{"compound": "rhombohedral ordered Na₀.₅Li₀.₅TaO₃", "space_group": "R3", "system": "neutral Ta vacancy (site 1 of 2), 40-atom supercell", "method": "DFT-PBEsol", "mean outward relaxation of the nearest neighbours around the defect [Å]": -0.204, "maximum host-atom displacement [Å]": 0.754}
{"compound": "rhombohedral ordered In₀.₅Ga₁.₅O₃", "space_group": "R3", "experimental value": "In0.5Ga1.5O3 (alloy, monoclinic beta-Ga2O3 type (dominant), C2/m): band gap 4.55 eV (film)", "method": "DFT-r2SCAN", "calculated electronic band gap [eV]": 2.91}
{"compound": "monoclinic YBr₃", "space_group": "C2/m", "system": "two-dimensional (2D) nanosheet, 1L", "method": "PBE+D3(BJ)", "valence band maximum below the vacuum level [eV]": 7.51}
{"compound": "hexagonal SnO₂", "space_group": "P6₄22", "experimental value": "SnO2 (P42/mnm): volume 11.92 Å³/atom (diffraction)", "method": "DFT-r2SCAN", "volume per atom [Å3/atom]": 22.9}